Simulation summary

NiVF (R3m), (0001)-plane biaxial strain: -0.75% | PBE | strain perpendicular to the (0001) plane 0.392 %
CdCl₂ (R3̄m) | PBE+D3(BJ) | E_form -1.18 eV per atom; vs measured: formation enthalpy -391.5 kJ/mol (C19, 298.15 K)
VReSe4 (P-6m2), on the lattice of WReSe4 | r²SCAN+rVV10 | net spin moment 0.27 Bohr magnetons per atom
CuS (P6₃mc) | r2SCAN | cell volume per atom 17.2 Å³ per atom; vs measured: CuS (P63/mmc): volume 16.97 Å³/atom (diffraction)
Ti₃SrBa₂O₉ (Cmmm), (001)-plane biaxial strain: -3% | PBEsol | length of lattice vector a 5.424 angstrom | cell length b 16.25 angstrom | unit-cell edge length c 4.037 angstrom | crystal density 6.066 g/cm³ | nearest-neighbor distance averaged over all atoms 2.088 angstrom | shortest bond length from O to its first coordination sphere 1.904 angstrom
AlRu₆Mn (P4/mmm) | PBE | crystal density 10.42 g/cm³ | nearest-neighbor distance averaged over all atoms 2.651 angstrom | length of lattice vector a 3.789 angstrom | unit-cell edge length c 7.638 angstrom | average of the 12 shortest interatomic distances from the Ru site 2.687 angstrom
CoSrOTe (Cmcm) | PBEsol | net spin moment 0.20 Bohr magnetons per atom
B2 AlCo (Pm3̄m), (110)-plane biaxial strain: +0.5% | PBEsol | calculated energy gap 0.00 eV; vs measured: unstrained AlCo (Pm-3m): band gap 0 eV (metallic, no gap)